According to r2SCAN+rVV10, PtVMoS6 [Cm] has a cell parameter a of 12.36 Å, a unit-cell edge length b of 3.323 Å, a c-axis lattice parameter of 8.057 Å, a volumetric mass density of 5.540 g/cc, a mean nearest-neighbour distance of 2.355 Å and a ∠(a, c) of the conventional cell of 104.5 deg.
According to HSE06+D3, HfPt2S2Se4 [P3m1] has a cell parameter a of 3.661 Å, a c-axis lattice parameter of 16.95 Å, a volumetric mass density of 8.006 g/cc, a mean nearest-neighbour distance of 2.497 Å, a min. Pt–1NN distance of 2.415 Å and a maximum first-shell bond length around platinum of 2.489 Å.
According to r2SCAN+D3(BJ), AsSe [Cmc21] (at 4.5 GPa) has a cell parameter a of 10.96 Å, a unit-cell edge length b of 4.860 Å, a c-axis lattice parameter of 9.379 Å, a volumetric mass density of 6.140 g/cc, a mean nearest-neighbour distance of 2.472 Å and an avg. NN distance at the Se site (4 neighbors) of 2.694 Å. As measured, AsSe (monoclinic, P21/c) at ambient pressure has a density of 4.811 g/cm³.
According to HSE06, lithium trisilicate (Li2Si3O7) [Pbcm] (+1.6% uniaxial strain along [100]) has a cell parameter a of 6.084 Å, a unit-cell edge length b of 4.875 Å, a c-axis lattice parameter of 19.61 Å, a volumetric mass density of 2.399 g/cc, a mean nearest-neighbour distance of 1.660 Å and a min. O–1NN distance of 1.581 Å. In experiments on Li2Si3O7 (Pbcm), a = 5.997, b = 4.869, c = 19.648 Å (298 K, diffraction, on the paper's own axes).
According to r2SCAN, SrAuAs [P-6m2] (at 1 GPa) has a cell parameter a of 4.465 Å, a c-axis lattice parameter of 12.75 Å, a volumetric mass density of 8.136 g/cc, a mean nearest-neighbour distance of 2.824 Å, a min. Sr–1NN distance of 3.312 Å and a maximum first-shell bond length around strontium of 3.377 Å.
At the PBEsol level, antiferrodistortive strontium titanium trioxide (-1% biaxial strain in the (001) plane) shows a cell parameter a of 5.441 Å, a c-axis lattice parameter of 7.872 Å, a volumetric mass density of 5.229 g/cc, a mean nearest-neighbour distance of 2.076 Å, a min. Sr–1NN distance of 2.600 Å and a maximum first-shell bond length around strontium of 2.914 Å. Experiment gives unstrained SrTiO3 (I4/mcm) a = 5.511, c = 7.796 Å (diffraction). Experiment gives unstrained SrTiO3 (isometric, Pm-3m) a density of 5.13 g/cm³ (single crystal).
According to r2SCAN, Pd6Ag2B [Fm-3m] has a cell parameter a of 8.106 Å, a volumetric mass density of 10.79 g/cc and a mean nearest-neighbour distance of 2.246 Å.
According to r2SCAN+D3(BJ), P [Pm-3m] has a cell parameter a of 2.416 Å, a volumetric mass density of 3.645 g/cc, a mean nearest-neighbour distance of 2.416 Å, a min. P–1NN distance of 2.416 Å and a maximum first-shell bond length around phosphorus of 2.416 Å. In experiments on P (white (cubic), I-43m), the density is 1.82 g/cm³.
According to r2SCAN, W2Co3PtNi2 [Pmm2] (+0.75% uniaxial strain along [001]) has a cell parameter a of 3.489 Å, a unit-cell edge length b of 5.261 Å, a c-axis lattice parameter of 5.291 Å, a volumetric mass density of 14.65 g/cc, a mean nearest-neighbour distance of 2.502 Å and a min. Co–1NN distance of 2.468 Å.
At the PBEsol level, CrGaB2O6 [R-3] (+2.25% uniaxial strain along [0001]) shows a cell parameter a of 4.562 Å, a c-axis lattice parameter of 14.49 Å, a volumetric mass density of 4.567 g/cc, a mean nearest-neighbour distance of 1.506 Å, a min. Cr–1NN distance of 1.996 Å and a maximum first-shell bond length around chromium of 1.996 Å.
According to PBEsol, Mn5Fe2Co3 [P4/mmm] has a cell parameter a of 2.791 Å, a c-axis lattice parameter of 14.00 Å, a volumetric mass density of 8.574 g/cc, a mean nearest-neighbour distance of 2.414 Å, a min. Fe–1NN distance of 2.404 Å and a maximum first-shell bond length around iron of 2.410 Å.
According to r2SCAN, Sr2Cu2O5 [Pbam] (+1.2% uniaxial strain along [100]) has a cell parameter a of 5.544 Å, a unit-cell edge length b of 10.85 Å, a c-axis lattice parameter of 3.691 Å, a volumetric mass density of 5.717 g/cc, a mean nearest-neighbour distance of 2.022 Å and a min. Cu–1NN distance of 1.844 Å. Experimentally, Sr2Cu2O5 (Pbam) has a = 5.424, b = 10.837, c = 3.731 Å (powder X-ray diffraction, on the paper's own axes).